Computed values

## W6V5Ta (Immm, orthorhombic)
TM results
remark: doubtful: it includes the strain energy of another functional's geometry
E_f: -0.1 eV atom⁻¹

## Ga3PAsSb (Cm), Bi substituting for Sb (site 2 of 2), 25% Bi
r²SCAN results
a-axis lattice constant: 21.19 Å
b-axis lattice constant: 4.060 Å
cell length c: 6.704 Å
⟨d⟩ from the doped site to its 4 NNs: 2.647 Å
ΔV_atom/V_atom: 0.975 %

## KTaO3 (R-3), (11-20) surface, 5.4 Å film
HSE results
computed smallest valence-to-conduction band gap at the same k-point: 5.820 eV
measured: bulk KTaO3 (Pm-3m): smallest direct gap 4.35 eV (single crystal, spectroscopic ellipsometry)

## RuBa2NaO6(110) slab (Fm-3m, cubic), t_film = 8.7 Å
GGA-PBEsol results
surface energy σ: 0.7 J m-2

## SrCuBi (P-6m2)
GGA-PBEsol results
electronic DOS in a window of about ±0.4 eV centered on the Fermi energy: 0.280 states/eV per atom

## Ta6S11Br (P31m, trigonal), middle pair
OFR2 results
electronic DOS in a window of about ±0.4 eV centered on the Fermi energy: 0.532 states/eV per atom

## BiSrO3 (R3, rhombohedral), neutral Li interstitial (Li_{i}), 30-atom simulation cell
WC results
total spin magnetic moment of the cell: 1 Bohr magnetons
largest local spin magnetic moment μ_spin: 0.136 Bohr magnetons

## Ga5CuTi4(110) slab (P4/m, tetragonal), t_film = 4.4 Å
GGA-PBEsol results
surface energy σ: 2.2 J m-2

## ZnNiCoTi (F-43m, cubic), Pt incorporated on the Co sublattice (PtCo), 1/8 substitution
HSE results
remark: doubtful: it includes the strain energy of another functional's geometry
substitution energy: -1.6 eV

## Ga2InAu4 (R-3m, rhombohedral)
r²SCAN results
computed bandgap: 0.0 eV

## MnCuCs2Cl6 (I4/mmm, tetragonal), neutral Cl monovacancy (VCl) (next to 1 Mn), 30-atom simulation cell
r²SCAN results
largest local spin magnetic moment μ_spin: 4.372 Bohr magnetons

## VCoNi2Si5 (Imm2), (010) surface, 7.6 Å film
vdW-DF3-opt1 results
vacuum work function: 4.9 eV

## Cu2PuSi2(100) slab (I4/mmm, tetragonal), t_film = 5.9 Å
GGA-PBEsol results
remark: not the ground state
electronic DOS in a window of about ±0.2 eV centered on the Fermi energy: 1.986 states/eV per atom
spin polarization near E_F: 78.26 %
largest local spin magnetic moment μ_spin: 5.136 Bohr magnetons

## LaPdGaN (P4/nmm), neutral Ga-on-Pd antisite, 32-atom cell
HSE12 results
electronic DOS in a window of about ±0.4 eV centered on the Fermi energy: 0.234 states/eV per atom

## Ni3CoFe(001) slab (Cmcm, orthorhombic), t_film = 13.9 Å
r²SCAN results
total magnetic moment per atom: 1.4 μ_B/atom

## Zn6S5Se(100) slab (C2, monoclinic), t_film = 11.5 Å
HSE12 results
E_vac − E_VBM: 6.8 eV

## Al2MgBaSi(100) slab (Imm2, orthorhombic), t_film = 9.0 Å
r²SCAN+D3(BJ) results
electronic DOS in a window of about ±0.2 eV centered on the Fermi energy: 0.302 states/eV per atom

## AlZrMg, film, in (10-10) orientation,, thickness t ≈ 14 Å (ordered-cell indices)
HSE results
vacuum work function: 4.0 eV

## Fr2MoOCl5 (I4mm)
r²SCAN+D3(BJ)-ATM results
total magnetic moment per atom: 0.1 μ_B/atom

## TiNb2Ru6Al3 (Immm), (001) surface, 6.5 Å film
r²SCAN results
surface energy σ: 2.7 J m-2

## Sn2PbK2Se4 (C2/m, monoclinic)
MACE-MPA-0+D3(BJ) (machine-learned potential) results
remark: without LO-TO splitting
highest phonon wavenumber at q = 0 (without LO–TO splitting): 195 cm^-1

## Pt3Ti3Ge2Si (Imm2, orthorhombic)
GGA-PBEsol results
lowest optical phonon frequency at Γ (imaginary shown as negative): 97.21 cm^-1

## Ag2SiS3 (Cmc21), (100) surface, 17.1 Å film
HSE12s results
computed smallest valence-to-conduction band gap at the same k-point: 2.907 eV

## ordered Sr2Mg0.5Zn0.5Sb0.5As1.5 (Cm, monoclinic)
HSE results
volumetric mass density: 4.446 g/cm^3
avg. NN distance r_NN: 2.844 Å
a-axis lattice constant: 16.82 Å
b-axis lattice constant: 4.454 Å
cell length c: 7.845 Å
β angle of the conventional unit cell: 90.38 °

## HfZrTi6Mn4 (I4/mmm)
r²SCAN results
electronic DOS in a window of about ±0.4 eV centered on the Fermi energy: 1.108 states/eV per atom
Hill shear modulus: 51.01 GPa
Young's modulus (Voigt–Reuss–Hill average): 136.8 GPa
ΔH_mix relative to ZrTi3Mn2 (P4/mmm) and HfTi3Mn2 (P4/mmm): 0.004 meV/atom
Voigt-Reuss-Hill Poisson ratio ν_VRH: 0.341
longitudinal sound velocity v_l (polycrystalline): 5.490 km/s

## Sc3Sb2Te (P63/mmc, hexagonal), neutral Te monovacancy (VTe), 48-atom supercell, referenced to the pure elements
MS-B86bl results
remark: doubtful: it includes the strain energy of another functional's geometry
E_f: 4.0 eV

## Ni3PdSe6 (R3, rhombohedral), neutral Ni monovacancy (VNi) (site 3 of 3), 30-atom supercell, referenced to the pure elements
r²SCAN+rVV10 results
remark: doubtful: it includes the strain energy of another functional's geometry
E_f: 1.4 eV

## NiCu3Pd4Mn (Fmm2, orthorhombic)
MACE-MPA-0 (machine-learned potential) results
Hill shear modulus: 59.91 GPa
Young's modulus (Voigt–Reuss–Hill average): 158.6 GPa
highest phonon frequency at q = 0 for the cell used in the calculation: 235.1 cm^-1
ΔH_mix relative to MnPd4Cu4 (I4/mmm) and MnPd4Ni4 (I4/mmm): 3.032 meV/atom
Voigt-Reuss-Hill Poisson ratio ν_VRH: 0.324
longitudinal sound velocity v_l (polycrystalline): 4.844 km/s

## Mo2VB2(101) slab (P4/mbm, tetragonal), t_film = 6.9 Å
HSE results
electronic DOS in a window of about ±0.2 eV centered on the Fermi energy: 0.359 states/eV per atom

## Ag4SiSe4(010) slab (Cm, monoclinic), t_film = 13.2 Å
r²SCAN results
E_vac − E_VBM: 5.6 eV

## ordered ZrCuSi0.75Ge0.25As (I-42m, tetragonal)
PET-OMat-S (machine-learned potential) results
Hill shear modulus: 70.64 GPa
Young's modulus (Voigt–Reuss–Hill average): 178.2 GPa
highest phonon frequency at q = 0 for the cell used in the calculation: 302.3 cm^-1
ΔH_mix relative to ZrCuGeAs (P4/nmm) and ZrCuSiAs (P4/nmm): 2.933 meV/atom
Voigt-Reuss-Hill Poisson ratio ν_VRH: 0.261
longitudinal sound velocity v_l (polycrystalline): 5.667 km/s

## WTaZr3C5 (R3m, rhombohedral), Hf incorporated on the Zr sublattice (HfZr) (site 3 of 3), 1/12 substitution
MACE-MPA-0 (machine-learned potential) results
remark: doubtful: the result may have an error that comes from the set-up or the analysis
substitution energy: -0.3 eV